First-principles data

- ordered In0.4Ga0.6N (space group C2), ε_[010] = -3%, uniaxial: DFT (LDA) calculated smallest valence-to-conduction band gap at the same k-point 0.646 eV; vs experiment: In0.4Ga0.6N (alloy, P63mc): band gap = 2.05 eV (film, optical transmission)
- CsPbI3 (space group P4/mbm), +2% biaxial strain in the (001) plane: PBE+D3(BJ) calculated smallest valence-to-conduction band gap at the same k-point 1.650 eV